Zn2GeO3 (No. 14) by DFT (r2SCAN) → mean atomic volume 13.3 Å3/atom
BiMgVO5 (No. 14) by r2SCAN+rVV10 → mean atomic volume 13.7 Å3/atom
SrSiF6 (R-3) by DFT (r2SCAN) → mean atomic volume 13.7 Å3/atom
BaSb2 (No. 11) by r2SCAN+rVV10 → mean atomic volume 35.4 Å3/atom
NbCr2GaC2 (No. 194) by DFT (r2SCAN) → mean atomic volume 11.8 Å3/atom
Ni2InAlO5 (No. 12) by r2SCAN+U → mean atomic volume 10.6 Å3/atom
LaNbO (P4/nmm) by DFT (r2SCAN) → mean atomic volume 18.1 Å3/atom
NiHfS3 (No. 63) by r2SCAN+rVV10 → mean atomic volume 19.5 Å3/atom
Ca2MnGeO6 (No. 14) by DFT (r2SCAN) → mean atomic volume 10.3 Å3/atom
K2Na2Tc2O3(PO4)2 (No. 155) by hybrid DFT (HSE06) → mean atomic volume 14.6 Å3/atom
Co2Al2S5 (No. 156) by r2SCAN+rVV10 → mean atomic volume 18.5 Å3/atom
Ca4MgPdSi2 (I4/mcm) by DFT-PBEsol → mean atomic volume 22.9 Å3/atom
Co2Hf2NbN5 (No. 10) by DFT (r2SCAN) → mean atomic volume 10.8 Å3/atom
Ca2Co12P7 (No. 174) by DFT (r2SCAN) → mean atomic volume 11.8 Å3/atom; vs measured: volume 12.17 Å³/atom (diffraction)
Mg2Fe2Se5 (P2/c) by r2SCAN+rVV10 → mean atomic volume 22.3 Å3/atom
Mg3O2(SeO3) (No. 2) by r2SCAN+rVV10 → mean atomic volume 10.5 Å3/atom
Sc3Ag (No. 74) by DFT (r2SCAN) → mean atomic volume 22.2 Å3/atom
Al2ZrS5 (No. 156) by r2SCAN+rVV10 → mean atomic volume 20.9 Å3/atom
Cu5NbO4 (No. 13) by DFT (r2SCAN) → mean atomic volume 12.0 Å3/atom
Y2PtZrO6 (No. 8) by DFT (r2SCAN) → mean atomic volume 13.5 Å3/atom
CuMgMnPtSe4 (No. 156) by r2SCAN+rVV10 → mean atomic volume 19.1 Å3/atom
CaY2H6 (Immm) by DFT (r2SCAN) → mean atomic volume 12.1 Å3/atom
Hg4SiO4 (C2/c) by r2SCAN+rVV10 → mean atomic volume 16.5 Å3/atom
Cu2GaAl3P2Se4 (No. 5) by r2SCAN+rVV10 → mean atomic volume 21.1 Å3/atom
BaZnO (No. 63) by DFT (r2SCAN) → mean atomic volume 20.7 Å3/atom
La2PtBiSb (P-6m2) by r2SCAN+D4 → mean atomic volume 30.6 Å3/atom
AlTaO4 (Cm), no spin by DFT (r2SCAN) → mean atomic volume 11.7 Å3/atom; vs measured: AlTaO4 (C2/m): volume 11.73 Å³/atom (diffraction)
CaCu3HfTc3O12 (P21/m) by r2SCAN+U → mean atomic volume 10.8 Å3/atom
chromium antimonate (No. 18) by r2SCAN+U → mean atomic volume 10.6 Å3/atom
Sc6MnNi (No. 11) by DFT (r2SCAN) → mean atomic volume 21.1 Å3/atom
BaCrHfO6 (No. 1) by DFT (r2SCAN) → mean atomic volume 14.6 Å3/atom
BaCaVO(PO4)2 (No. 14) by r2SCAN+U → mean atomic volume 13.0 Å3/atom; vs measured: volume 13.03 Å³/atom (diffraction)